{"compound": "cesium chromium iodide Cs2CrI4", "space_group": "Cmce, No. 64", "method": "PBEsol", "energy width W of the d bands nearest the Fermi level [eV]": 2.22, "largest transfer integral within the frontier d-band manifold [eV]": 0.315, "frontier d-level spread [eV]": 0.86}
{"compound": "intermetallic Li3Ca2Mg", "space_group": "P6_3/mmc, No. 194", "method": "PBE", "mass density [g/cm³]": 1.26, "decomposition energy (negative if stable) [meV/atom]": -7, "E_coh [eV per atom]": 1.74, "DOS at E_F [per eV per atom]": 0.83}
{"compound": "ThLa3O5N", "space_group": "Pm, No. 6", "method": "HSE06", "magnetic moment [μ_B/atom]": 0.00}
{"compound": "Ca4P2O", "space_group": "I4/mmm", "method": "r2SCAN+rVV10", "B_0 [GPa]": 68}
{"compound": "erbium zinc fluoride ErZnF5", "space_group": "C2/c, No. 15", "method": "r2SCAN", "remark": "4f moments left out", "magnetic moment [μ_B/atom]": 0.00}
{"compound": "cesium lutetium sulfide CsLuS2", "space_group": "P6_3/mmc, No. 194", "method": "r2SCAN+rVV10", "mass density [g/cm³]": 5.64, "decomposition energy (negative if stable) [meV/atom]": -90, "E_coh [eV per atom]": 4.99}
{"compound": "Cs2Pt3Se4", "space_group": "Fmmm", "method": "an optimally tuned hybrid (PBE-based)", "tuned fraction of short-range exact exchange [%]": 20.2, "position variance ⟨r²⟩ − ⟨r⟩² of the tuning Wannier function [Å²]": 1.66}
{"compound": "potassium silver lanthanum selenide KAgLa2Se4", "space_group": "Imma, No. 74", "method": "r2SCAN", "magnetic moment [μ_B/atom]": 0.00}
{"compound": "B1 lithium hydride", "method": "PBEsol", "magnetic moment [μ_B/atom]": 0.00}
{"compound": "lithium cobalt oxide Li2Co3O6", "space_group": "C2/m, No. 12", "method": "r2SCAN", "remark": "the magnetic order is undecided", "magnetic moment [μ_B/atom]": 0.00}
{"compound": "indium vanadium oxide In2V2O7", "space_group": "C2, No. 5", "method": "r2SCAN+U", "max. atomic moment [Bohr magnetons]": 0.76, "μ_0M [T]": 0.13, "energy gain of the FM state over the most stable alternative spin configuration [meV per magnetic atom]": 3}
{"compound": "silver manganese fluoride AgMnF4", "space_group": "P2_1/c, No. 14", "method": "PBE", "mean atomic volume [Å3/atom]": 14.8}
{"compound": "Sc3TlB", "space_group": "Pm-3m", "method": "r2SCAN", "formation energy [eV per atom]": -0.44}
{"compound": "rubidium sodium zinc arsenide RbNa2Zn3As3", "space_group": "P6_3/mmc, No. 194", "method": "r2SCAN", "formation energy [eV per atom]": -0.55}
{"compound": "thorium nickel carbide Th2NiC2", "space_group": "I4/mmm, No. 139", "method": "r2SCAN", "mass density [g/cm³]": 10.40, "decomposition energy (negative if stable) [meV/atom]": -56, "E_coh [eV per atom]": 6.82, "DOS at E_F [per eV per atom]": 0.26}
{"compound": "WZnSrBaO6", "space_group": "F-43m, No. 216", "method": "DD-r2SCANH with spin-orbit coupling", "computed VBM–CBM gap [eV]": 5.21, "observed": "WZnSrBaO6 (Fm-3m): band gap 3.5 eV (powder, 295 K, diffuse reflectance)"}